Computed values

[r²SCAN+rVV10] Cu2MgTe2 (P-3m1): volume = 21.5 Å^3/atom
[r²SCAN] PTO (PbTiO3) (P6_3mc): volume = 15.6 Å^3/atom; vs experiment: PbTiO3 (P4mm): volume = 12.62 Å³/atom (298 K, diffraction)
[r²SCAN] ScGeTe (P4/nmm): volume = 22.3 Å^3/atom
[r²SCAN] RhTiSbO6 (P42nm): volume = 10.9 Å^3/atom
[r²SCAN+rVV10] Tl2CaTe2 (R-3m): volume = 34.1 Å^3/atom
[r²SCAN] Pb6TiO8 (P21/c): volume = 19.6 Å^3/atom
[r²SCAN] RuGa3 (P42/mnm): volume = 17.6 Å^3/atom; vs experiment: volume = 17.56 Å³/atom (diffraction)
[r²SCAN+rVV10] InSbS (C2/m): volume = 29.5 Å^3/atom